Simulation summary

Task: estimate the SevenNet-0 (machine-learned potential) result for CuSe in F-43m.
Answer: bulk modulus 72 GPa

Task: estimate the GGA-PBE result for La3ScO6 in R-3 (-0.5% biaxial strain in the (11-20) plane).
Answer: lattice constant c 11.45 Å, density 5.562 g/cm³, mean distance to the nearest neighbour 2.230 Å, shortest distance from La to its first shell of neighbours 2.377 Å, longest distance from La to its first shell of neighbours 2.513 Å and strain normal to the (11-20) plane 0.464 %

Q: What does revPBE give for NiCu2 in I4/mmm?
A: The mean Fermi velocity is 4.470 10⁵ m/s.

Q: What does PET-OMat-S+D3(BJ) (machine-learned potential) give for AlBN2 in Pmm2, orthorhombic?
A: The volume is 11.8 Å³ per atom.

Q: What does PET-OMat-S+D3(BJ) (machine-learned potential) give for Mg2SiO4 in P-3m1?
A: The volume is 10.5 Å³ per atom.
Experiment gives Mg2SiO4 (Pnma) a volume of 10.34 Å³/atom (diffraction).

Q: What does rigid-ion Morse (force field) give for ZnMgO2 in P3m1, trigonal (remark: without LO-TO splitting)?
A: The highest zone-center phonon is 637 cm⁻¹.

Q: What does GGA-PBE give for WHfO5 in Pm, monoclinic (+2% isotropic strain within the (100) plane) (remark: doubtful)?
A: The energy relative to the unstrained cell is 6.738 meV/atom.

Q: What does GGA-PBEsol give for Sn2SiGeTe8 in Pmmm, orthorhombic?
A: The volume is 31.8 Å³ per atom.